Simulation summary

Q: What does HISS give for Se on the O site (site 3 of 4) in ordered Sn0.25Ge0.75O2 (space group P2/m) (substitution level 1/32)?
A: The calculated widest gap near the Fermi level is 2.975 eV and the calculated gap between filled and empty levels is 2.975 eV.

Measurements on Be3N2 (Ia-3) find a band gap of 3.8 eV (film, ellipsometry).
Task: estimate the SCAN+rVV10 result for Be3N2 (space group P63/mmc).
Answer: calculated smallest direct gap 5.442 eV

Task: estimate the DFT-PBEsol result for the (110) face of Heusler InCu2Ce (7.0 Å thick).
Answer: spin polarisation near the Fermi level 58.91 % and largest spin moment on one atom 0.798 μB

Task: estimate the GAM result for the (10-10) surface of TaMo2N3 (space group P-31m) (12.9 Å film).
Answer: work function 3.71 eV

Q: What does N12 give for a neutral Ga-site vacancy (site 1 of 3) in Al3Ga3InN7 (space group R3m) (42-site supercell, all Δμ = 0 relative to the elemental phases) (remark: doubtful: it includes the strain energy of another functional's geometry)?
A: The formation energy is 6.73 eV.

Task: estimate the r2SCAN+D3(BJ) result for a sheet of NbWSnS6 (space group Cm) (2 layers).
Answer: work function 5.88 eV

Q: What does PBEsol+D3(BJ) give for the (11-20) face of SrBaPBr (space group R3m) (6.8 Å thick)?
A: The ionization energy is 3.08 eV.

Q: What does MVS give for neutral antisite Pd on the Sb sublattice in PdPt4MgSb (space group P4/mmm) (calculated in a cell of 28 atoms)?
A: The density of states within about 0.4 eV of the Fermi level is 0.618 states/eV per atom.

Task: estimate the DFT-PBEsol result for a 2D slab of Pt3S2Te3Se (remark: doubtful).
Answer: electron affinity 4.48 eV

Task: estimate the DFT (LDA) result for the (101) face of Au2PtMg3 (space group P4/mmm) (9.1 Å thick) (remark: doubtful: it includes the strain energy of another functional's geometry).
Answer: surface energy 1.45 J/m2

Task: estimate the DFT-r2SCAN result for Al4ReNb11 (space group Immm) (pair in the close arrangement).
Answer: density of states within about 0.4 eV of the Fermi level 1.044 states/eV per atom and interaction energy of the pair (negative for attraction) -0.018 eV

Task: estimate the DFT-PBEsol result for Al3As2Sb (space group P63mc).
Answer: bulk modulus 64 GPa